Within TM, Al3N2As (space group I-4m2) (+1.5% biaxial strain in the (001) plane, other dimensions held) is found to have a density of states within about 0.2 eV of the Fermi energy of 0.066 states/eV per atom, a strain energy Es of 5.738 meV/atom and a mean in-plane stress (negative in compression) of 4.563 GPa.

VCuSn₂ (space group P4/mmm, tetragonal) was studied in PBEsol (remark: not the ground state; doubtful), where its elastic Debye temperature θD equals 217.0 K.

Within PET-OMAD-S (machine-learned potential), Au₂InGaTe₄ (space group I4̄2m, tetragonal) is found to have a heat of formation of -0.14 eV per atom.

Within PBEsol, Os₂Ir (space group C2/m, monoclinic) is found to have an average distance from the Os site to its 13 nearest neighbors of 2.781 angstrom.

Co₃Pt₄Cu₅ (space group P3m1, trigonal) (+1.5% uniaxial deformation along [112̄0]) was studied in PBEsol, where its net magnetization equals 0.47 μ_B/atom.

Sr₄CaSnS₆ (space group C2/m, monoclinic) was studied in HSE06, where its calculated band gap equals 2.87 eV.

An ultrathin sheet of Ge₂Bi₂S₅ was studied in r2SCAN, where its ionization potential equals 5.92 eV.

Ir₃CuAl₆ (space group P3m1, trigonal) was studied in LAK (remark: doubtful: it includes the strain energy of another functional's geometry), where its heat of formation equals -0.77 eV per atom.

Within LDA, Ni₂SnSb (space group P6̄m2, hexagonal) (+0.75% (112̄0) biaxial strain) is found to have a density of states within about 0.2 eV of the Fermi energy of 0.514 states/eV per atom and a mean magnitude of the group velocity on the Fermi surface of 6.285 10⁵ m/s.

Within MACE-MPA-0 (machine-learned potential), Fe₃CoAl₄ (space group P4/mmm, tetragonal) (under 4 GPa pressure) is found to have a V/N of 11.3 Å^3/atom.

PtZr₃S₆Se₂ (space group R3̄m, rhombohedral) (+1.6% uniaxial deformation along [0001]) was studied in r2SCAN, where its calculated band gap equals 0.51 eV.

Cd₅ZnSe₄Te₂ (space group P3m1, trigonal) was studied in PET-OMat-S+D3(BJ) (machine-learned potential), where its V/N equals 29.6 Å^3/atom.

MgKCl₃ (space group R3̄, rhombohedral) was studied in PBEsol, where its V/N equals 26.3 Å^3/atom.

KLaHfTiO₆ (space group F4̄3m, cubic) was studied in LDA (remark: doubtful), where its harmonic mean of the directional hole effective masses equals 1.260 m_0.

scandium polonide (space group P6₃/mmc, hexagonal) was studied in r2SCAN+SOC, where its density of states within about 0.2 eV of the Fermi energy equals 0.928 states/eV per atom.

Sr₂CdZnO₂Se₂ (space group P3m1, trigonal) was studied in SCAN+rVV10, where its average electron effective mass equals 0.21 m_0.

Measurements on unstrained In3GaAs4 (alloy, F-43m) find a band gap of 0.57 eV (13 K, photoluminescence). famatinite-type In₃GaAs₄ (space group I4̄2m, tetragonal) (-1.5% uniaxial deformation along [001]) was studied in PBEsol, where its calculated band gap equals 0.00 eV.

Within r2SCAN, Ga₃BN₂P₂ (space group P3m1, trigonal) (under 3 GPa pressure) is found to have a calculated band gap of 0.00 eV.

LuInSe₂ (space group R3̄m, rhombohedral) was studied in SevenNet-0 (machine-learned potential) (remark: without LO-TO splitting), where its highest-frequency Γ mode without LO–TO splitting equals 157 1/cm.

Within PBEsol, BaPbCl₄ (space group P4/mmm, tetragonal) is found to have an elastic Debye temperature θD of 177.9 K.

TiAu₄ (space group I4/m, tetragonal) was studied in HISS, where its calculated band gap equals 0.00 eV.

Within PBEsol, MnCo₂PtNi₄ (space group P4/mmm, tetragonal) is found to have a polycrystalline transverse sound velocity of 3.047 km s⁻¹ and an elastic Debye temperature θD of 451.9 K.

Within PBEsol, Ru₂NiSnSi₂ (space group P4/mmm, tetragonal) is found to have a density of states within about 0.2 eV of the Fermi energy of 0.409 states/eV per atom, a shear modulus (VRH average) of 61.11 GPa, a VRH-averaged elastic modulus E of 166.6 GPa, a C11 of 350.9 GPa, a C12 of 133.4 GPa and a C13 of 140.7 GPa.

BaPbO₂ (space group P4/mmm, tetragonal) was studied in PBEsol, where its V/N equals 19.0 Å^3/atom.